Calculated properties

Calculations on tetragonal Ir<sub>2</sub>MoCd (space group P4/mmm) with LAK yield a DOS within ~0.2 eV of E<sub>F</sub> of 0.499 states/eV per atom and a ⟨v<sub>F</sub>⟩ of 6.522 10⁵ m/s.
With LDA, we obtain for tetragonal SnMg<sub>2</sub>SiN<sub>4</sub> (space group I-4) ((001)-plane biaxial strain: -4.5%) a strain energy per atom of 27.60 meV/atom and an avg. in-plane stress (+ = tension) of -8.751 GPa.
Calculations on Ti3Fe8Al (space group P3m1) with r²SCAN (remark: doubtful) yield a formation energy from the elements of -0.21 eV atom⁻¹.
With WC, we obtain for hexagonal CoCrGe (space group P6<sub>3</sub>/mmc) a DOS within ~0.2 eV of E<sub>F</sub> of 0.919 states/eV per atom, a spin polarization around the Fermi energy of 23.96 % and a highest spin magnetic moment among all atomic sites of 1.688 μB.
Calculations on monoclinic NbAlSc<sub>2</sub>O<sub>7</sub> (space group C2/m) (C2/m-type order, 100% pairs of dissimilar atoms) with HSE06 yield an energy at which optical absorption first reaches 10 per micrometre of 5.899 eV, a reflectance R at λ = 589 nm of 9.920 %, a real part of the complex refractive index at 589 nm of 1.919, an imaginary part of the refractive index at 589 nm of 0.000, a real part of the complex refractive index at 193 nm of 2.554 and an imaginary part of the refractive index at 193 nm of 0.484.
With MACE-MPA-0 (machine-learned potential), we obtain for L12 Pd<sub>3</sub>Ti (space group Pm-3m) an atomic volume of 15.1 Å³ per atom. When Pd3Ti (Pm-3m) is measured, the volume is 13.94 Å³/atom (diffraction).
With N12, we obtain for alpha-Ga4GeO8 (space group C2/m) a computed band gap of 2.51 eV.
Calculations on trigonal MgPbS<sub>2</sub> (space group P3m1) with optB86b-vdW yield an atomic volume of 28.0 Å³ per atom.